## Cu3Cl4 (I-42m, tetragonal)
B3LYP results
net magnetic moment μ: 0.0 μ_B/atom

## Ga2AlN3 (Cmc21, orthorhombic)
HSE06 hybrid DFT results
calculated minimum direct energy gap: 4.02 eV
ρ_calc: 5.23 g/cm3
decomposition energy (negative if stable): 1 meV per atom
observed: Ga2AlN3 (alloy, P63mc): band gap = 4.09 eV (film, photoluminescence peak)